Calculated properties

r2SCAN+rVV10 run on Ni2CuAl4 (R3m, #160) finished: E_form = -0.18 eV/atom
GGA-PBEsol run on Sc2TaNbO8 (I-4, #82) finished: E_form = -3.20 eV/atom
r2SCAN+D3(BJ) run on Cu2Bi2O2SSe (P4mm) finished: E_form = -0.78 eV/atom
HSE06 hybrid DFT run on AgVO3 (silver vanadium trioxide) (Im-3, #204) (remark: doubtful: it includes the strain energy of another functional's geometry) finished: E_form = -1.50 eV/atom
rVV10 run on Bi4Sb2Se4Te5 (Cm, #8) finished: E_form = -0.24 eV/atom
HSE06 hybrid DFT run on CaPdNiAl5 (Imm2, #44) (remark: doubtful: it includes the strain energy of another functional's geometry) finished: E_form = -0.61 eV/atom
GGA-PBEsol run on CrB-type vanadium monoboride (Cmcm, #63) finished: E_form = -0.91 eV/atom [measured: formation enthalpy -138.49 kJ/mol (298 K)]
r2SCAN+SOC run on RhCu2In (I-4m2, #119) (remark: doubtful: it includes the strain energy of another functional's geometry) finished: E_form = -0.15 eV/atom
GGA-PBEsol run on Hf5TiSi4 (P4/m, #83) finished: E_form = -0.86 eV/atom
optB88-vdW run on Rb2In2As2O (C2/m, #12) finished: E_form = -0.90 eV/atom
PET-OMat-S (machine-learned potential) run on ZrNbMn4 (P-3m1, #164) finished: E_form = -0.21 eV/atom
r2SCAN+SOC run on SnSi3C (R3m, #160) (remark: doubtful: it includes the strain energy of another functional's geometry) finished: E_form = 0.46 eV/atom
GGA-PBEsol run on Hf2Ta3Nb3C8 (C2/m) finished: E_form = -0.76 eV/atom
WC run on Sr2SnO4 (P42/ncm) finished: E_form = -2.63 eV/atom
MACE-MPA-0 (machine-learned potential) run on Ba2SrIrO6 (C2/m, #12) finished: E_form = -2.20 eV/atom
GGA-PBEsol run on Ca2GeS4 (Fddd) finished: E_form = -1.39 eV/atom
r2SCAN+rVV10 run on ZnAs2 (zinc diarsenide) (P21/c, #14) finished: E_form = -0.20 eV/atom [measured: formation enthalpy -0.2543 eV/atom (emf of a molten-salt cell)]
GGA-PBEsol run on YAuSi (P63mc, #186) finished: E_form = -0.90 eV/atom
r2SCAN meta-GGA run on ZrHf3TaCo (Imm2) (remark: doubtful) finished: E_form = -0.05 eV/atom
GGA-PBEsol run on Zr2CoSi2 (C2/m, #12) finished: E_form = -0.98 eV/atom
PBEsol+D3(BJ) run on LaSbO4 (C2/c) (remark: doubtful: it includes the strain energy of another functional's geometry) finished: E_form = -2.49 eV/atom
r2SCAN meta-GGA run on Cu3InP2O8 (C2/m) finished: E_form = -1.67 eV/atom
PET-MAD-S 1.6 (machine-learned potential) run on Ta6Ru7 (R-3m, #166) finished: E_form = -0.22 eV/atom
r2SCAN meta-GGA run on FeCuSbAsO6 (R3) (remark: doubtful: it includes the strain energy of another functional's geometry) finished: E_form = -1.10 eV/atom